First-principles data

orthorhombic Zr3Co2RhCu3Si6 (F222) by DFT-r2SCAN => density 6.703 g/cm³, mean distance to the nearest neighbour 2.402 Å, lattice constant a 5.291 Å, lattice constant b 10.07 Å, lattice constant c 15.87 Å, mean distance from Rh to its 8 nearest neighbours 2.513 Å
monoclinic BiSeI (P2_1/m), 2D sheet, number of layers: 1 by r2SCAN+D3(BJ) => electron affinity 4.4 eV [expt.: BiSeI (Pnma): electron affinity = 4.1 eV (film, UPS ionisation energy minus the measured optical gap)]
tetragonal titanium tungsten germanide Ti4WGe3 (I4/mcm), (101) face, 6.8 Å thick layer by optB88-vdW => density of states within about 0.2 eV of the Fermi level 1.063 states/eV per atom
tetragonal Ta-Co compound Ta8Co (I4/mmm) by N12 => density of states within about 0.2 eV of the Fermi level 0.999 states/eV per atom
Y2CBr2 (R-3m) by TASK => calculated smallest direct gap 1.719 eV
cadmium zinc selenide CdZn2Se3, neutral Zn-on-Cd antisite defect in a sheet, periodic cell with 36 atoms by HSEsol => ionization potential 6.6 eV
tetragonal Ru-Pt-Ni-Al compound Ru2Pt2NiAl5 (P4/mmm) by DFT-HSE06 (remark: doubtful) => density of states within about 0.2 eV of the Fermi level 0.226 states/eV per atom
rhombohedral Zn2SbNi3O8 (R-3m), substitutional Au on the Zn site, 1 in every 4 substituted by r2SCAN+rVV10 (remark: not the ground state) => density of states within about 0.4 eV of the Fermi level 0.260 states/eV per atom, spin polarisation near the Fermi level 89.19 %, net spin moment of the cell 9 μB, largest spin moment on one atom 1.437 μB
monoclinic ordered In0.8Al0.2N (Cm), (010) face, 6.9 Å thick layer by HISS => calculated smallest direct gap 2.179 eV
Sr2Ag5Ga3 (P-4m2), neutral Sr vacancy, 30-atom cell, from the pure elements by DFT-HSE06 (remark: doubtful: it includes the strain energy of another functional's geometry) => defect formation energy 3.0 eV
rhombohedral Ba-La-Pt compound BaLa2Pt (R-3m), (11-20) face, 8.4 Å thick layer by DFT-r2SCAN => calculated band gap 0.0 eV
rhombohedral manganese zinc carbide Mn2ZnC (R-3m) by DFT-r2SCAN => net moment 1.2 μB per atom